formula  space group  system  measured  theory  remark  result
TiRh intermetallic  P4/mmm  -  volume = 14.95 Å³/atom (diffraction)  GGA-PBEsol  -  average volume per atom 14.5 Å³/atom
Ti2Pt9Ge  P4/mmm  neutral Ti-on-Pt antisite (site 2 of 4), 24-atom cell, from the pure elements  -  HSE06  doubtful: it includes the strain energy of another functional's geometry  formation energy E_f 0.26 eV
RhPtPd2Ga2 intermetallic  Pmc21  (110) facet, 10.8 Å film  -  LDA  doubtful: it includes the strain energy of another functional's geometry  specific surface energy 2.25 J m-2
ytterbium cadmium germanide (YbCdGe)  P31m  In_Cd, 1 in 9  -  r²SCAN  -  unit-cell edge length a 7.272 Å; lattice constant c 4.388 Å; average nearest-neighbor distance at the 12-coordinate dopant site 3.171 Å; change in average atomic volume 0.826 %
Ta4TiNb4 intermetallic  Fmmm  -  -  PET-MAD-S 1.6 (machine-learned potential)  -  average volume per atom 18.1 Å³/atom
strontium magnesium zinc oxide (SrMg2Zn2O5)  C2/m  -  -  rigid-ion Morse (force field)  -  K0 105 GPa
WMoSi3C5  R3m  Ge_C (next to 1 Mo and 3 Si), 1 in 20  -  HLE17  doubtful: the average over energy may be far from the value at the Fermi level itself, and can even change the other way  density of electronic states g(E) within roughly 0.4 eV on either side of the Fermi level 0.413 states/eV per atom
TaMoS3Se  Cm  Cl_S (site 1 of 3), 1 in 18  -  r²SCAN  doubtful: it includes the strain energy of another functional's geometry  substitution energy E_sub -0.51 eV
sodium rhenium iodide (Na2ReI6)  P-31m  -  -  rVV10  not the ground state  ΔHf -0.85 eV/atom
yttrium platinum phosphide (YPtP)  P-6m2  Sc_Y, 1 in 12  -  LDA  -  density of electronic states g(E) within roughly 0.4 eV on either side of the Fermi level 0.401 states/eV per atom
beta-barium fluorozirconate  -  -  -  G0W0+BSE  -  lowest direct exciton binding energy 2.439 eV; excitation energy of the lowest-lying bright excitonic state 8.471 eV; n(589 nm) with excitonic effects 1.565
ordered NbPtSe1.5S0.5Te2  -  two-dimensional structure  -  rSCAN  doubtful: it includes the strain energy of another functional's geometry  mixing energy relative to isostructural NbPtSe2Te2 and NbPtS2Te2 sheets -5.604 meV atom⁻¹